Simulation summary

PBE+D3 run on monoclinic Ba₂CuTeO₆ in C2/m, No. 12 finished: volume = 14.5 Å³/atom [experiment: Ba2CuTeO6 (I4/m): volume 13.50 Å³/atom (diffraction)]
r2SCAN+D4 run on monoclinic BaSnS₂ in P2₁/c, No. 14 finished: formation energy = -1.52 eV/atom
B3LYP run on orthorhombic BaNiF₄ in Cmc2₁, No. 36 finished: lattice constant a = 4.184 Å, lattice constant b = 14.847 Å, lattice constant c = 5.905 Å [experiment: a = 4.14 Å (on the paper's own axes)]
HSEsol run on K2CrO4 in Pnma finished: lattice constant a = 7.573 Å, lattice constant b = 5.830 Å, lattice constant c = 10.304 Å [experiment: a = 5.92 Å (oP28, on the paper's own axes)]
r2SCAN-L run on seligmannite (PbCuAsS₃) finished: formation energy = -0.40 eV/atom
HSEsol run on C15 LaRh₂ in Fd-3m, No. 227 finished: formation energy = -0.82 eV/atom
revPBE+D3 run on eta′-Cu₆Sn₅ finished: isotropic shear modulus = 45.9 GPa, isotropic Young's modulus = 119 GPa, isotropic Poisson's ratio = 0.300, elastic constant C11 = 173 GPa, elastic constant C12 = 68.5 GPa, elastic constant C13 = 62.1 GPa [experiment: shear modulus 35.9 GPa (ultrasonic pulse-echo), Young's modulus 85.56 GPa (293 K, static compression test), Poisson's ratio 0.31 (ultrasonic pulse-echo)]
GGA-PBE run on face-centered tetragonal In finished: longitudinal speed of sound = 2.45 km/s, transverse speed of sound = 0.784 km/s, Debye temperature = 87.1 K [experiment: longitudinal speed of sound 2.6 km/s (solid, probably near melting point), transverse speed of sound 0.74 km/s (293 K), Debye temperature 111.3 K (from elastic constants, limit at 0 K)]
r2SCAN+D3 run on vacancy-ordered layered perovskite Cs₃Bi₂Br₉ finished: lattice constant a = 7.939 Å, lattice constant c = 9.844 Å [experiment: a = 7.972, c = 9.867 Å (X-ray diffraction)]
B3LYP run on CsCl-type CsAu in Pm-3m, No. 221 finished: volume = 46.2 Å³/atom [experiment: volume 38.71 Å³/atom (diffraction)]
B3LYP run on CsCl-type TlCl finished: isotropic shear modulus = 5.54 GPa, isotropic Young's modulus = 15.2 GPa, isotropic Poisson's ratio = 0.373, elastic constant C11 = 38.6 GPa, elastic constant C12 = 10.6 GPa, elastic constant C13 = 10.6 GPa [experiment: shear modulus 9.43 GPa (CsCl type, 298 K, Hill average from single-crystal constants, ultrasonic pulse), Young's modulus 24 GPa, Poisson's ratio 0.33 (CsCl type, 300 K, Hill average from single-crystal constants, ultrasonic pulse), C11 40.15 GPa (cubic, single crystal, 298 K), C12 15.5 GPa (cubic, single crystal, 298 K)]
HSEsol run on SmNbO4 in C2/c finished: electronic permittivity = 4.31